Calculated properties

PBE gives Tl$_2$V$_3$Ti$_3$C$_2$ in P-4m2 a density ρ of 8.360 g/cm³, a mean nearest-neighbor separation of 2.244 Å, a unit-cell edge length a of 4.178 Å, a c of 8.297 Å and an average distance from the Ti site to its 2 nearest neighbors of 2.096 Å.

PBEsol predicts that antifluorite Li2Te in Fm-3m has a density ρ of 3.506 g/cm³, a mean nearest-neighbor separation of 2.792 Å, a unit-cell edge length a of 6.448 Å and an average distance from the Te site to its 8 nearest neighbors of 2.792 Å. Measurements on it find a density of 3.39 g/cm³ (fluorite, X-ray) and a = 6.51 Å (cF12).

r²SCAN predicts that tetragonal tungsten trioxide in P4/ncc has a density ρ of 7.111 g/cm³, a unit-cell edge length a of 5.220 Å and a c of 7.947 Å. As measured, it has a = 5.288, c = 7.863 Å (diffraction). As measured, WO3 (monoclinic, P21/c) has a density of 7.2 g/cm³.

PBEsol predicts that rock-salt YbSe in Fm-3m has a density ρ of 8.604 g/cm³.

PBE predicts that indium fluoride in R-3c has a density ρ of 4.343 g/cm³, a mean nearest-neighbor separation of 2.103 Å, a unit-cell edge length a of 5.589 Å, a c of 14.57 Å and an average distance from the In site to its 6 nearest neighbors of 2.103 Å. In the lab, it shows a density of 4.39 g/cm³ (hexagonal, 298 K) and a = 5.419, c = 14.43 Å (VF3 type).

PBEsol gives CdPbSeTe in R3m a density ρ of 7.927 g/cm³, a mean nearest-neighbor separation of 2.946 Å, a unit-cell edge length a of 4.280 Å, a c of 20.84 Å and an average distance from the Cd site to its 6 nearest neighbors of 2.932 Å.

PBEsol predicts that NbCrS$_4$ in Cmmm has a density ρ of 4.130 g/cm³, a mean nearest-neighbor separation of 2.327 Å, a unit-cell edge length a of 8.025 Å, a unit-cell edge length b of 8.151 Å, a c of 3.358 Å and an average distance from the S site to its 3 nearest neighbors of 2.366 Å.

rev-vdW-DF2 predicts that aluminum oxychloride in Pmmn has a density ρ of 2.909 g/cm³, a mean nearest-neighbor separation of 2.016 Å, a unit-cell edge length a of 3.160 Å, a unit-cell edge length b of 3.635 Å, a c of 7.796 Å and an average distance from the Al site to its 2 nearest neighbors of 1.871 Å. As measured, it has a density of 2.6 g/cm³ (powder, X-ray density, X-ray diffraction) and a = 3.61, b = 3.62, c = 7.67 Å (diffraction, on the paper's own axes).

PBEsol gives PtPdSi$_2$ in Pmn2$_1$ a density ρ of 10.09 g/cm³, a mean nearest-neighbor separation of 2.423 Å, a unit-cell edge length a of 3.560 Å, a unit-cell edge length b of 5.545 Å, a c of 5.966 Å and an average distance from the Pt site to its 10 nearest neighbors of 2.653 Å.

LDA gives manganese telluride in Fm-3m a density ρ of 7.385 g/cm³, a mean nearest-neighbor separation of 2.738 Å, a unit-cell edge length a of 5.476 Å and an average distance from the Te site to its 6 nearest neighbors of 2.738 Å. As measured, MnTe (α, NiAs type, P63/mmc) has a density of 6.14 g/cm³ (from older lattice constants, X-ray lattice constants).

rev-vdW-DF2 gives GaCrS$_2$Cl$_2$ in Pmm2 a density ρ of 3.507 g/cm³, a mean nearest-neighbor separation of 2.389 Å, a unit-cell edge length a of 3.448 Å, a unit-cell edge length b of 4.840 Å, a c of 7.285 Å and an average distance from the Cl site to its 2 nearest neighbors of 2.385 Å.

PBEsol gives W$_3$Nb in P4/mmm a density ρ of 16.65 g/cm³, a mean nearest-neighbor separation of 2.753 Å, a unit-cell edge length a of 4.495 Å, a c of 3.179 Å and an average distance from the W site to its 8 nearest neighbors of 2.753 Å.

PBEsol gives cubic cadmium indium sulfide a density ρ of 4.882 g/cm³, a mean nearest-neighbor separation of 2.553 Å, a unit-cell edge length a of 10.86 Å and an average distance from the In site to its 6 nearest neighbors of 2.616 Å. As measured, CdIn2S4 (Fd-3m) has a density of 4.93 g/cm³ (spinel) and a = 10.797 Å (spinel).

PBEsol predicts that Cs2AuGaCl6 in Fm-3m has a density ρ of 4.731 g/cm³, a mean nearest-neighbor separation of 2.678 Å, a unit-cell edge length a of 10.15 Å and an average distance from the Au site to its 6 nearest neighbors of 2.656 Å.

PBE gives cubic LaAlO3 in Pm-3m (-3% uniaxial strain along [110]) a density ρ of 6.481 g/cm³, a mean nearest-neighbor separation of 2.041 Å, a shortest bond length from Al to its first coordination sphere of 1.885 Å, a longest Al bond length in the first coordination shell of 1.930 Å and a mean ε$_{trans}$ of 0.698 %. Experimentally, unstrained LaAlO3 (rhombohedral perovskite, R-3c) has a density of 6.51 g/cm³.

PBEsol gives ZrH$_4$ in Cmcm a density ρ of 3.284 g/cm³, a mean nearest-neighbor separation of 1.936 Å, a unit-cell edge length a of 3.205 Å, a c of 5.738 Å and an average distance from the Zr site to its 3 nearest neighbors of 1.940 Å.

r²SCAN gives V$_3$Hf$_3$C$_4$ in P3m1 a density ρ of 9.584 g/cm³, a mean nearest-neighbor separation of 2.123 Å, a unit-cell edge length a of 3.140 Å, a c of 14.94 Å and an average first-shell bond length around the V site of 2.099 Å.

PBE gives SnZn$_2$SiO$_6$ in R3 a density ρ of 6.093 g/cm³, a mean nearest-neighbor separation of 1.888 Å, a unit-cell edge length a of 5.124 Å, a c of 13.43 Å and an average distance from the Si site to its 6 nearest neighbors of 1.836 Å.

r²SCAN predicts that CuSe in F-43m has a density ρ of 5.872 g/cm³, a mean nearest-neighbor separation of 2.357 Å, a unit-cell edge length a of 5.443 Å and an average distance from the Se site to its 4 nearest neighbors of 2.357 Å. In the lab, CuSe (klockmannite, P63/mmc) shows a density of 6.122 g/cm³ (298 K, X-ray density).

PBE gives CuScHfTiO6 in R3 a density ρ of 6.087 g/cm³, a mean nearest-neighbor separation of 1.986 Å, a unit-cell edge length a of 5.263 Å, a c of 14.70 Å and an average distance from the Sc site to its 6 nearest neighbors of 2.158 Å.

PBE gives Sn2GeS3 in P-3m1 a density ρ of 4.845 g/cm³, a mean nearest-neighbor separation of 2.831 Å, a unit-cell edge length a of 4.029 Å, a c of 9.902 Å and an average distance from the S site to its 6 nearest neighbors of 2.854 Å.

r²SCAN gives cubic germanium selenide a density ρ of 5.713 g/cm³, a mean nearest-neighbor separation of 2.803 Å, a unit-cell edge length a of 5.607 Å and an average distance from the Se site to its 6 nearest neighbors of 2.803 Å. In experiments on it, a = 5.73 Å (high-temperature cubic B1). In experiments on GeSe (Pnma), the density is 5.6 g/cm³.

r²SCAN predicts that titanium orthosilicate in Cc has a density ρ of 1.887 g/cm³, a mean nearest-neighbor separation of 1.649 Å, a unit-cell edge length a of 9.673 Å, a unit-cell edge length b of 5.583 Å, a c of 9.673 Å and an angle β between the conventional lattice vectors a and c of 109.5 deg.

PBEsol predicts that AuLa$_2$Ge$_3$Si$_3$ in Amm2 has a density ρ of 6.821 g/cm³, a mean nearest-neighbor separation of 2.579 Å, a unit-cell edge length a of 4.168 Å, a unit-cell edge length b of 4.053 Å, a c of 22.39 Å and an average distance from the Au site to its 5 nearest neighbors of 2.559 Å.